Calculated properties

Ti2Mo2SSe7 in #156 by rVV10 => volume 22 Å³/atom
Pd3PtAg2S6 in #164, at 4 gigapascals by PET-OMat-S (machine-learned potential) => volume 18 Å³/atom
SnTe in #62, under biaxial strain of -2% in the (100) plane by rVV10 => volume 33 Å³/atom [experiment: unstrained SnTe (Fm-3m): volume 31.11 Å³/atom (diffraction)]
Ti6HfAl in #187, under biaxial strain of +1% in the (0001) plane by mBEEF => volume 18 Å³/atom
MgCdSnS3 in Cm by HSE => volume 21 Å³/atom
AgHg2AlTe4 in #121, at 1.5 gigapascals by GGA-PBEsol => volume 31 Å³/atom
LaCu2Ni3 in #191 by SG4 => volume 14 Å³/atom
RbSrMg4 in F-43m by WC => volume 33 Å³/atom
W2MoGeC4 in P3m1, +1% biaxial strain in the (11-20) plane by HSE03 => volume 13 Å³/atom
Ca2WO5 in #15 by MACE-MPA-0 (machine-learned potential) => volume 14 Å³/atom
Cd4S2SeTe in I-4 by GGA-PBEsol => volume 28 Å³/atom
NbMo4Pt2Ru in #115 by MACE-MPA-0 (machine-learned potential) => volume 16 Å³/atom